First-principles data

Task: estimate the r²SCAN+rVV10 result for Bi2Se2S (Pnma, #62).
Answer: volume per atom 27.5 A^3/atom

Task: estimate the r²SCAN result for the (0001) surface of Ca3Ag2Al7 (R-3m).
Answer: E_vac − EF 2.93 eV

Q: What does a learned potential, on slabs that it relaxed and DFT didn't give for Hf3TeSe (I4mm, #107)?
A: The area-weighted surface energy of the Wulff shape (MLIP-relaxed slabs, no DFT relaxation) is 0.59 J/m2, the surface area share of the dominant form in the equilibrium morphology (slabs relaxed by ML potential, not DFT) is 71 %, the flatness of the Wulff polyhedron based on surface slabs relaxed only with a machine-learned force field is 4.88, the elongation of the Wulff polyhedron based on surface slabs relaxed by a machine-learned force field instead of DFT is 1 and the Wulff shape sphericity (MLIP-relaxed slabs, no DFT relaxation) is 0.62.

Task: estimate the SCAN result for MgZn2Be2Te5 (magnesium zinc beryllium telluride) (I-4m2, #119).
Answer: crystallographic density Dx 5.03 g cm⁻³

Q: What does r²SCAN give for an interstitial helium atom in Th-Pt compound Th3Pt4 (R-3, #148) (remark: in a cell of 14 atoms)?
A: The He–host binding energy for a single guest atom is -2.03 eV and the ΔV on adding one He atom is 13.9 Å³.

Task: estimate the revTPSS result for Pt4Ag4Ga (R-3m).
Answer: volume per atom 16.3 A^3/atom

Q: What does r²SCAN+rVV10 give for Ag2S2O7 (C2/c, #15)?
A: The volume per atom is 12.4 A^3/atom.

Task: estimate the r²SCAN result for KBaCu4S4 (potassium barium copper sulfide) (Cmmm, #65).
Answer: bulk modulus 61 GPa

Task: estimate the r²SCAN+D4 result for Ta4Bi2P3 (tantalum bismuth phosphide) (P63/mmc, #194).
Answer: volume per atom 19.6 A^3/atom

Task: estimate the r²SCAN result for CoAu7Bi6Sb10 (cobalt gold bismuth antimonide) (R-3, #148).
Answer: magnetic moment per atom 0.00 μB/atom

Task: estimate the RPBE result for a (0001)-oriented surface of Mg-Rh-Cu compound Mg2RhCu3 (R-3m, #166) (remark: on the Mg side of (0001), next to Rh).
Answer: RPBE activation energy for CH4 dissociation from the gas phase 0.95 eV and RPBE transition-state energy for CH4 dissociation 0.95 eV

Task: estimate the r²SCAN result for the Y-Pd-Ag compound YPd5Ag4 (Cmmm, #65).
Answer: crystallographic density Dx 10.43 g cm⁻³, signed distance to the hull of all other phases (positive above) 14 meV/atom, cohesive energy per atom 3.99 eV/atom and DOS at EF 0.26 per eV per atom

Q: What does r²SCAN give for the Ti-Mo-In compound Ti2Mo4In (Pnma, #62)?
A: The crystallographic density Dx is 8.59 g cm⁻³, the signed distance to the hull of all other phases (positive above) is 238 meV/atom, the cohesive energy per atom is 4.85 eV/atom and the DOS at EF is 0.95 per eV per atom.

Task: estimate the r²SCAN result for Mn2Ga2S5 (P-3m1).
Answer: max. atomic moment 4.27 μ_B, magnetization 0.00 T and energy of the lowest non-ferromagnetic order relative to the ferromagnetic state -57 meV per magnetic atom

Task: estimate the r²SCAN result for the neutral selenium vacancy in Mg11As4Se5 (C2/m, #12).
Answer: net magnetic moment of the vacancy supercell relative to the pristine supercell 0.00 μ_B

Q: What does r²SCAN+rVV10 give for LaAlGeTe (P-3m1)?
A: The shear modulus of elasticity is 17 GPa and the Young's modulus is 44 GPa.

Task: estimate the r²SCAN result for Ta7PtB8 (tantalum platinum boride) (Pmmn, #59).
Answer: shear modulus of elasticity 205 GPa and Young's modulus 501 GPa

Task: estimate the r²SCAN result for Li6Gd2UN6 (lithium gadolinium uranium nitride) (P-31m, #162).
Answer: crystallographic density Dx 6.50 g cm⁻³, signed distance to the hull of all other phases (positive above) -34 meV/atom and cohesive energy per atom 4.63 eV/atom

Task: estimate the GGA-PBEsol result for Hf2N2Te (P-3m1, #164).
Answer: formation energy -1.51 eV/atom

Q: What does r²SCAN+rVV10 give for ZnBeTe2 (I-42d)?
A: The crystallographic density Dx is 5.46 g cm⁻³, the signed distance to the hull of all other phases (positive above) is 6 meV/atom and the cohesive energy per atom is 3.14 eV/atom.

Task: estimate the r²SCAN result for a (110)-oriented surface of Zr-V compound ZrV26 (Im-3m, #229).
Answer: surface formation energy 2.38 J/m2

Q: What does r²SCAN give for ZrGeO4 (I41/amd, #141)?
A: The volume per atom is 11.8 A^3/atom.
As measured, ZrGeO4 (I41/a) has a volume of 10.41 Å³/atom (diffraction).

Task: estimate the r²SCAN result for CdZn2As2 (cadmium zinc arsenide) (P42/nmc, #137).
Answer: shear modulus of elasticity 24 GPa and Young's modulus 64 GPa

Task: estimate the r²SCAN result for NiZr2Si4SbTe (Cmmm, #65).
Answer: shear modulus of elasticity 74 GPa and Young's modulus 180 GPa

Q: What does r²SCAN give for K3Fe2Co10As36 (P-1)?
A: The crystallographic density Dx is 6.83 g cm⁻³, the signed distance to the hull of all other phases (positive above) is 22 meV/atom, the cohesive energy per atom is 3.48 eV/atom and the DOS at EF is 0.21 per eV per atom.

Task: estimate the DD-r²SCANH with spin-orbit coupling result for wurtzite-derived Zn2SbN3 (Cmc21, #36).
Answer: difference between the lowest direct and fundamental band gaps (E_dir − Eg) in DD-r2SCANH 0.00 eV

Task: estimate the a fit to the RPA's screening (on r²SCAN's bands) result for GeSiB5 (Cm, #8).
Answer: inverse range of the dielectric screening 1.36 Å⁻¹

Task: estimate the r²SCAN result for Sr3CaTa2O9 (P21/c).
Answer: magnetic moment per atom 0.00 μB/atom

Task: estimate the G0W0 from r²SCAN result for MgAl2Te4 (magnesium aluminum telluride) (I-4, #82) (start: r²SCAN).
Answer: G0W0-corrected r2SCAN minimum direct band gap 3.54 eV and lowest direct bandgap relative to the fundamental bandgap (one-shot GW from r2SCAN) 0.00 eV

Task: estimate the r²SCAN result for Ti4WN5 (titanium tungsten nitride) (I4/m, #87).
Answer: crystallographic density Dx 7.68 g cm⁻³, signed distance to the hull of all other phases (positive above) 90 meV/atom and DOS at EF 0.41 per eV per atom

Task: estimate the HSE06 result for BiHf7Si7O32B (Pm, #6).
Answer: calculated smallest direct band-gap energy Eg,dir 3.93 eV and calculated band gap with SOC 3.75 eV

Task: estimate the GGA-PBEsol result for the Sc-Al compound Sc3Al (P63/mmc, #194).
Answer: volume per atom 21.0 A^3/atom